DFT results

Q: What does DFT (PBEsol) give for the (110) facet of Mg2PtAg intermetallic in P4/mmm (4.4 Å film)?
A: The work function is 3.76 eV.

Q: What does r2SCAN+rVV10 give for the (0001) facet of Co3Ir intermetallic in P6_3/mmc (8.2 Å film)?
A: The work function is 5.17 eV.

Task: estimate the r2SCAN meta-GGA result for the (010) facet of SnIn intermetallic in C2/m (8.4 Å film).
Answer: work function 4.01 eV

Task: estimate the r2SCAN meta-GGA result for the (110) facet of LaOBiTe2 in P4/nmm (6.4 Å film).
Answer: work function 3.52 eV

Task: estimate the r2SCAN meta-GGA result for the (100) surface of TiNbO4 in Imm2 (3.9 Å film).
Answer: work function 3.49 eV

Task: estimate the DFT (PBEsol) result for the (001) facet of face-centered cubic gold (12.2 Å film).
Answer: work function 5.21 eV
In the lab, it shows a work function of 5.47 eV (fcc, single crystal, (001) face).

Task: estimate the r2SCAN meta-GGA result for the (001) facet of rock salt hafnium nitride in Fm-3m (11.3 Å film).
Answer: work function 2.20 eV
Measurements on HfN (Fm-3m) find a work function of 3.7 eV.

Task: estimate the DFT (PBEsol) result for the (100) facet of perovskite calcium ruthenium trioxide (8.3 Å film).
Answer: work function 4.54 eV

Task: estimate the r2SCAN meta-GGA result for a (111) slab of copper (Cu) (about 10 Å thick, with In for the outermost Cu).
Answer: work function 3.16 eV

Task: estimate the DFT-LDA result for the (110) facet of molybdenum (Mo) in Im-3m (19.8 Å film).
Answer: work function 4.87 eV
In the lab, it shows a work function of 4.95 eV ((110) face).

Task: estimate the DFT (PBEsol) result for the (010) facet of IrNiGeSi in Pmc2_1 (17.8 Å film).
Answer: work function 4.87 eV

Q: What does DFT (PBE) give for the (110) surface of ZrTiN2 in P4/mmm (11.1 Å film)?
A: The work function is 2.43 eV.

Task: estimate the r2SCAN meta-GGA result for the (110) facet of vacancy-ordered double perovskite cesium hexachlorotungstate(IV) (14.3 Å film).
Answer: work function 4.24 eV

Q: What does DFT-LDA give for the (100) surface of CoFe in Cmmm (4.2 Å film)?
A: The work function is 3.65 eV.

Task: estimate the DFT (PBE) result for the (010) facet of TaNbC2 (tantalum niobium carbide) in C2/m (14.2 Å film).
Answer: work function 3.97 eV

Q: What does DFT (PBEsol) give for the (100) facet of WOS in Cmmm (13.8 Å film)?
A: The work function is 4.76 eV.